First-principles data

PdNiSn₄ (space group P4/mmm, no. 123), pressure: 6 GPa by DFT-LDA -> atomic volume 19.6 A^3/atom
Ti₅NbC₃ (space group P31m, no. 157) by SG4 -> atomic volume 13.0 A^3/atom
Rb₂PdHg₂Cl₈ (space group C2/m, no. 12) by GGA-PBEsol -> static dielectric constant κ 9.3
Cu₂ZnSnSeTe₃ (space group Cm, no. 8), (001)-plane biaxial strain: +3%, cell clamped out of plane by GGA-PBEsol (remark: without LO-TO splitting) -> highest optical phonon frequency at Γ 183 cm⁻¹
Co2FeSi (space group Fm-3m), -3.6% uniaxial strain along [001] by OFR2 -> magnetic moment 1.39 μ_B/atom; vs experimental value: unstrained Co2FeSi (L2_1 Heusler, Fm-3m): saturation moment per atom 1.492 μB (5 K, SQUID magnetometry)
Ba₂Zn₃Si (space group P6̄m2, no. 187) by GGA-PBEsol -> product of resistivity and electron mean free path in the ab plane 16.29 10⁻¹⁶ Ω m², isotropic Poisson ratio (VRH) 0.340, polycrystalline longitudinal sound velocity 3.398 km s⁻¹, S-wave velocity of the polycrystalline material 1.673 km s⁻¹, Debye temperature from elastic constants 187.6 K
ZnGePAs (space group R3m, no. 160), pressure: 4 GPa by GGA-PBEsol -> atomic volume 20.1 A^3/atom
Bi₂TeSe₂ (space group C2/m, no. 12) by r2SCAN+D3(BJ) -> ΔE_f -0.39 eV/atom; vs experimental value: Bi2TeSe2 (R-3m): formation enthalpy -128 kJ/mol
NiAs-type IrSn (space group P63/mmc), +1.5% biaxial strain in the (11-20) plane, other dimensions held by SOGGA -> wavenumber of the lowest-lying optical phonon at the Brillouin zone centre (negative if imaginary) 100.2 cm⁻¹
Au2Ge2BiSb (space group Pm), -0.5% uniaxial strain along [001] by r²SCAN (remark: without LO-TO splitting) -> highest optical phonon frequency at Γ 151 cm⁻¹
Ru₄SnN₂O (space group P6̄m2, no. 187) by r²SCAN -> crystal density 9.793 g/cm^3, mean nearest-neighbour (NN) spacing 2.193 Å, unit-cell edge length a 3.160 Å, lattice parameter c 11.12 Å, average distance from the Ru site to the atoms in its nearest-neighbour shell 2.188 Å
K₂HfTeO₆ (space group Fm3̄m, no. 225) by GGA-PBEsol -> atomic volume 12.8 A^3/atom
CrWCu₂Al₂ (space group P4mm, no. 99) by AM05 -> density of states within about 0.4 eV of the Fermi energy 0.453 states/eV per atom, mixing enthalpy with respect to P4/nmm CrCuAl and P4/nmm WCuAl 0.886 meV per atom
Li₂RaGeSe₄ (space group I4̄2m, no. 121), biaxial ε_∥ = +0.8%, (001) plane by HSE -> computed band gap 2.41 eV
MnCuZn6 (space group P4/mmm) by HSE -> density of states within about 0.2 eV of the Fermi energy 0.224 states/eV per atom, spin polarization near E_F -14.70 %, maximum local spin moment 4.199 μB
AgSc₂In (space group P4/mmm, no. 123) by GGA-PBEsol -> atomic volume 20.7 A^3/atom